InAlP2 (P-4m2) by GW (G₀W₀@PBE) => calculated band-gap energy 2.25 eV [observed: In0.5Al0.5P (zincblende random alloy, F-43m): smallest direct gap = 2.6 eV (film, low-temperature optical absorption)]
NbO8Ti3 (C2/m, #12), biaxially strained by -1.2% in the (001) plane by GFN1-xTB (tight binding) => near-Fermi-level density of states (DOS, window half-width ≈ 0.4 eV) 0.391 states/eV per atom, total energy per atom referenced to zero strain 1.897 meV/atom, average in-plane normal stress (+ tensile, − compressive) -2.819 GPa